First-principles data

| Formula | Symmetry | System | Theory | Remark | Result | experimental value |
|---|---|---|---|---|---|---|
| Zn₃HgSe₄ | Pm, No. 6 | (010) biaxial strain, ε = -1.5% | PBEsol | - | maximum distance from Se to its first-shell neighbors 2.614 Å; εzz (z normal to the (010) plane) 1.493 % | - |
| rutile HfO₂ | - | - | SevenNet-l3i5 (machine-learned potential) | - | cell volume per atom 12.7 Å³/atom | HfO2 (P21/c): volume 11.53 Å³/atom (diffraction) |
| MnFe₂PdNi₈ | P4mm, No. 99 | ε_[001] = -0.75%, uniaxial | PBE | - | near-Fermi-level density of states (DOS, window half-width ≈ 0.4 eV) 0.861 states/eV per atom; spin polarisation near the Fermi level -43.28 %; largest atomic spin magnetic moment 3.353 μ_B; E_strained − E_unstrained 0.310 meV atom⁻¹; uniaxial normal stress (compression negative) -1.122 GPa | - |
| GeSnF₄ | P4/nmm, No. 129 | - | HSE06@PBE | - | computed energy band gap 3.75 eV | - |
| Na₂TaOsO₆ | R-3, No. 148 | - | CHGNet 0.3.0 (machine-learned potential) | - | cell volume per atom 11.9 Å³/atom | - |
| InAl₃As₂N₂ | C2, No. 5 | - | PET-OMAD-S+D3(BJ) (machine-learned potential) | - | cell volume per atom 16.2 Å³/atom | - |
| GaB5N4P2 | Cm | - | PET-OMAD-S+D3(BJ) (machine-learned potential) | - | cell volume per atom 12.2 Å³/atom | - |
| CTi3O8 | P3m1 | - | GFN1-xTB (tight binding) | - | directionally averaged hole effective mass (harmonic mean) 2.011 mₑ | - |
| Cd3Mg3S5Se | P3m1 | - | PBEsol | without LO-TO splitting | maximum zone-center phonon frequency (no LO-TO splitting) 387 cm-1 | - |
| Ru₂SnSi | P2₁, No. 4 | - | PBEsol | - | average Sn-site bond length (13 nearest neighbors) 2.860 Å | - |
| MgZnSn₂O₆ | Cm, No. 8 | - | PW91 | doubtful: it includes the strain energy of another functional's geometry | E_f -1.76 eV per atom | - |
| CoPt2NiSi4 | Pm | - | PET-OMat-S (machine-learned potential) | - | polycrystalline shear modulus in the Voigt-Reuss-Hill approximation 79.19 GPa; VRH-averaged elastic modulus E 206.9 GPa | - |